Platinum incorporated on the palladium sublattice (site 4 of 4) in Pd9 Sc2 Te1 (P4/mmm, No. 123) (Pt doping level: 2.78%) was studied in r²SCAN, where its lattice parameter a equals 3.986 Å, its unit-cell parameter c equals 12.10 Å, its average distance from the dopant site to its 12 nearest neighbors equals 2.843 Å and its ΔV_atom/V_atom equals 0.068 %.
Within PBEsol, Au2 In2 Pd3 Sn1 (R3m, No. 160) is found to have a lattice parameter a of 4.420 Å, a unit-cell parameter c of 26.49 Å, a density ρ of 11.80 g/cm^3, an average nearest-neighbor distance ⟨d_NN⟩ of 2.708 Å and a minimum nearest-neighbour distance of 2.628 Å.
As measured, Fe2 Ni1 Se4 (C2/m) has b = 3.54 Å (X-ray diffraction, on the paper's own axes). Within r²SCAN, Fe2 Ni1 Se4 (C2/m, No. 12) (remark: doubtful) is found to have a lattice parameter a of 12.61 Å, a b-axis lattice constant of 3.567 Å, a unit-cell parameter c of 6.221 Å, a density ρ of 6.489 g/cm^3, an average nearest-neighbor distance ⟨d_NN⟩ of 2.476 Å and a conventional-cell β of 117.1 degrees.
Within HSE06, ruthenium incorporated on the zinc sublattice in Ba2 O3 Zn1 (C2/c, No. 15) (1 out of 4) is found to have a lattice parameter a of 5.773 Å, a b-axis lattice constant of 11.49 Å, a unit-cell parameter c of 12.70 Å, an average distance from the dopant site to its 4 nearest neighbors of 2.051 Å and a ΔV_atom/V_atom of 0.316 %.
Within r²SCAN, a substitutional magnesium impurity in fcc elemental rhodium (1 out of 27) is found to have a lattice parameter a of 3.809 Å, an average distance from the dopant site to its 12 nearest neighbors of 2.694 Å and a ΔV_atom/V_atom of 0.398 %.
Yttrium incorporated on the scandium sublattice in Ge1 Sc1 Se1 (P4/nmm, No. 129) (Y doping level: 12.5%) was studied in r²SCAN, where its lattice parameter a equals 3.718 Å, its unit-cell parameter c equals 8.683 Å, its average distance from the dopant site to its 9 nearest neighbors equals 2.976 Å and its ΔV_atom/V_atom equals 1.965 %.
Within r²SCAN, Re substituting for In in delafossite AgInO2 (R-3m) (1 in 7) is found to have a lattice parameter a of 3.276 Å, a unit-cell parameter c of 19.08 Å, an average distance from the dopant site to its 6 nearest neighbors of 2.039 Å and a ΔV_atom/V_atom of 0.222 %.
Within r²SCAN, Sb substituting for Sn in Mo6SnSe8 (R-3) (1 in 4) is found to have a lattice parameter a of 9.626 Å, a unit-cell parameter c of 11.89 Å, an average distance from the dopant site to its 8 nearest neighbors of 3.105 Å and a ΔV_atom/V_atom of -0.456 %.
Nitrogen incorporated on the carbon sublattice (next to 3 Ge and 1 Si) in C1 Ge3 Si1 (Cm, No. 8) (1 out of 6) was studied in r²SCAN, where its lattice parameter a equals 11.98 Å, its b-axis lattice constant equals 3.730 Å, its unit-cell parameter c equals 8.955 Å, its average distance from the dopant site to its 4 nearest neighbors equals 2.116 Å and its ΔV_atom/V_atom equals 0.390 %.
Palladium incorporated on the germanium sublattice in A15 Mo3Ge (1 out of 8) was studied in r²SCAN, where its lattice parameter a equals 4.939 Å, its average distance from the dopant site to its 12 nearest neighbors equals 2.775 Å and its ΔV_atom/V_atom equals 0.290 %.
Within r²SCAN, zinc incorporated on the palladium sublattice (11-fold site) in Ca2 Ga1 Pd6 (C2/m, No. 12) (1 out of 24) is found to have a lattice parameter a of 9.654 Å, a b-axis lattice constant of 5.669 Å, a unit-cell parameter c of 6.128 Å, an average distance from the dopant atom to the nearest neighboring atom of 2.557 Å and a ΔV_atom/V_atom of 0.008 %.
Within r²SCAN, arsenic incorporated on the sulfur sublattice in Cu3 S4 Sb1 (P-43m, No. 215) (As doping level: 25%) is found to have a lattice parameter a of 5.410 Å, an average distance from the dopant site to its 4 nearest neighbors of 2.410 Å and a ΔV_atom/V_atom of 2.149 %.
Within r²SCAN, Al1 Hg2 Li1 Se4 (I-4, No. 82) is found to have a lattice parameter a of 5.908 Å and a unit-cell parameter c of 11.91 Å.
Within r²SCAN, Al1 As1 In2 Sb2 (Pm, No. 6) is found to have a lattice parameter a of 7.664 Å, a b-axis lattice constant of 4.427 Å and a unit-cell parameter c of 10.83 Å.
MgYbGa4 (P-6m2) was studied in r²SCAN, where its lattice parameter a equals 4.355 Å and its unit-cell parameter c equals 6.916 Å.
La1 O6 Sb1 Sn1 (P312, No. 149) was studied in r²SCAN, where its lattice parameter a equals 5.347 Å, its unit-cell parameter c equals 5.199 Å, its density ρ equals 6.132 g/cm^3, its average nearest-neighbor distance ⟨d_NN⟩ equals 2.055 Å and its minimum nearest-neighbour distance equals 1.995 Å.
Bi substituting for Sn (site 1 of 3) in Sr2MgGa3Sn4 (C222) (1 in 12) was studied in r²SCAN, where its lattice parameter a equals 7.202 Å, its b-axis lattice constant equals 7.006 Å, its unit-cell parameter c equals 10.75 Å, its average distance from the dopant site to its 4 nearest neighbors equals 2.962 Å and its ΔV_atom/V_atom equals 1.044 %.
In the lab, BaBiO3 (R-3) shows a = 6.179, c = 15.039 Å (diffraction). Within PBEsol, rhombohedral barium bismuth oxide is found to have a lattice parameter a of 6.178 Å and a unit-cell parameter c of 14.86 Å.
Within r²SCAN, Zr substituting for Zn in ilmenite-type ZnSnO3 (R-3) (1 in 8) is found to have a lattice parameter a of 5.350 Å, a unit-cell parameter c of 14.32 Å, an average distance from the dopant site to its 6 nearest neighbors of 2.108 Å and a ΔV_atom/V_atom of 3.806 %.
Within r²SCAN, Hg3 Se1 Te2 (P3m1, No. 156) is found to have a lattice parameter a of 4.561 Å and a unit-cell parameter c of 22.32 Å.
Experiment gives PdCoO2 (R-3m) a = 2.83, c = 17.73 Å (3R delafossite, 300 K). Within r²SCAN, PdCoO2 delafossite is found to have a lattice parameter a of 2.830 Å and a unit-cell parameter c of 17.76 Å.
Arsenic incorporated on the phosphorus sublattice in Ba1 Fe1 Mn1 P2 (I-4m2, No. 119) (1 out of 10) was studied in PBEsol, where its lattice parameter a equals 3.787 Å, its unit-cell parameter c equals 12.29 Å, its average distance from the dopant site to its 4 nearest neighbors equals 2.315 Å and its ΔV_atom/V_atom equals 1.095 %.
Cadmium incorporated on the indium sublattice in In2 N3 Sc1 (Immm, No. 71) (1 out of 10) was studied in r²SCAN, where its lattice parameter a equals 3.266 Å, its b-axis lattice constant equals 4.640 Å, its unit-cell parameter c equals 9.722 Å, its average distance from the dopant site to its 6 nearest neighbors equals 2.385 Å and its ΔV_atom/V_atom equals 0.337 %.
Within r²SCAN, C2 N1 Y6 (C2/m, No. 12) is found to have a lattice parameter a of 15.88 Å, a b-axis lattice constant of 3.586 Å, a unit-cell parameter c of 7.316 Å, a density ρ of 4.720 g/cm^3, an average nearest-neighbor distance ⟨d_NN⟩ of 2.451 Å and a conventional-cell β of 105.1 degrees.
Within r²SCAN, Al substituting for Ge (site 7 of 7) in SnGe7 (Imm2) (1 in 28) is found to have a lattice parameter a of 4.074 Å, a b-axis lattice constant of 26.96 Å, a unit-cell parameter c of 7.078 Å, an average distance from the dopant site to its 4 nearest neighbors of 2.473 Å and a ΔV_atom/V_atom of 0.025 %.
Within PBEsol, manganese incorporated on the tungsten sublattice in Mo3 N5 Ta1 W1 (P3m1, No. 156) (1 out of 4) is found to have a lattice parameter a of 2.864 Å, a unit-cell parameter c of 14.13 Å, an average distance from the dopant site to its 6 nearest neighbors of 2.185 Å and a ΔV_atom/V_atom of -0.616 %.
Manganese incorporated on the platinum sublattice in Ag1 Au1 Pt1 Zn1 (P4mm, No. 99) (1 out of 8) was studied in r²SCAN, where its lattice parameter a equals 2.864 Å, its unit-cell parameter c equals 7.729 Å, its average distance from the dopant site to its 12 nearest neighbors equals 2.782 Å and its ΔV_atom/V_atom equals 0.278 %.
Mn substituting for Ni in YNi3Cu2 (P6/mmm) (1 in 18) was studied in PBEsol, where its lattice parameter a equals 4.892 Å, its unit-cell parameter c equals 3.924 Å, its average distance from the dopant site to its 8 nearest neighbors equals 2.433 Å and its ΔV_atom/V_atom equals 0.704 %.
cadmium monoxide (R3m, No. 160) was studied in r²SCAN, where its lattice parameter a equals 3.618 Å and its unit-cell parameter c equals 25.87 Å.
C1 Cr1 Fe2 Sn1 (P4/mmm, No. 123) was studied in PBEsol, where its lattice parameter a equals 3.827 Å and its unit-cell parameter c equals 3.873 Å.
Within r²SCAN, In1 Pd6 W1 (P4/mmm, No. 123) is found to have a lattice parameter a of 3.940 Å, a unit-cell parameter c of 7.973 Å, a density ρ of 12.57 g/cm^3, an average nearest-neighbor distance ⟨d_NN⟩ of 2.739 Å and an average nearest-neighbor distance around In (CN = 12) of 2.851 Å.
Within r²SCAN, manganese incorporated on the iron sublattice (site 4 of 5) in B4 Co3 Fe5 (Cm, No. 8) (1 out of 15) is found to have a lattice parameter a of 7.146 Å, a b-axis lattice constant of 4.197 Å, a unit-cell parameter c of 7.168 Å, an average distance from the dopant site to its 15 nearest neighbors of 2.496 Å and a ΔV_atom/V_atom of 0.390 %.